## IrZnIn2 (P63/mmc)
r²SCAN results
volume: 18.4 Å³ per atom

## orthorhombic uranium rhodium germanide (Pnma)
r²SCAN results
volume: 19.0 Å³ per atom

## orthorhombic barium carbonate (Pmmn)
PBE results
volume: 13.9 Å³ per atom
experimental value: BaCO3 (Pnma): volume 15.23 Å³/atom (298 K, diffraction)

## triclinic (H3O)Cs2HSeO4(SeO4)·H2O (P1)
r²SCAN results
volume: 18.9 Å³ per atom

## orthorhombic HgLuTlTe3 (Cmcm)
r2SCAN+rVV10 results
volume: 31.6 Å³ per atom

## monoclinic ordered Hg0.5Cd0.5O (Cm)
r²SCAN results
volume: 15.4 Å³ per atom
experimental value: Hg0.5Cd0.5O (C2/m): volume 15.04 Å³/atom (diffraction)

## rhombohedral Pd2KO3 (R-3m)
HSE06+D3 results
volume: 15.9 Å³ per atom
experimental value: volume 16.66 Å³/atom (293 K, diffraction)

## orthorhombic GaPd2Ba (Pmmn)
r2SCAN+rVV10 results
volume: 23.2 Å³ per atom

## orthorhombic Zr2HfO5Te (Pmmn)
r2SCAN+rVV10 results
volume: 13.8 Å³ per atom

## tetragonal WTl2Cl6 (I4/mmm)
r²SCAN results
volume: 27.1 Å³ per atom

## Tl2SnTe2 (R-3m)
r2SCAN+rVV10 results
volume: 33.4 Å³ per atom

## trigonal AlNb2N (P-3m1)
r²SCAN results
volume: 14.1 Å³ per atom

## La2Au2ZnGe (Pmmn), no spin
r²SCAN results
volume: 23.9 Å³ per atom

## cubic rubidium tetrahydridoborate (F-43m)
r²SCAN results
volume: 13.9 Å³ per atom

## LuHfHO3 (Pc)
r²SCAN results
volume: 12.0 Å³ per atom

## rhombohedral Ni3LiK2O8 (R-3m)
r²SCAN results
volume: 12.1 Å³ per atom

## CaGdTi3N5 (R3m)
r²SCAN results
volume: 11.2 Å³ per atom

## AlP3O9 (Pnma)
r2SCAN+rVV10 results
volume: 15.2 Å³ per atom
experimental value: AlP3O9 (P21/c): volume 13.98 Å³/atom (296 K, diffraction)

## monoclinic YKSiSe4 (P2_1)
r2SCAN+rVV10 results
volume: 27.4 Å³ per atom

## rhombohedral Co2K3H9 (R3m), no spin
r²SCAN results
volume: 12.7 Å³ per atom

## cubic BeLi2Si (F-43m)
PBE results
volume: 11.8 Å³ per atom

## Ti2MoCo9 (R3m)
r²SCAN results
volume: 11.5 Å³ per atom

## tetragonal VZrGe (I4/mmm)
r²SCAN results
volume: 16.9 Å³ per atom

## tetragonal ZrPO4 (I4_1/amd)
r²SCAN results
volume: 11.5 Å³ per atom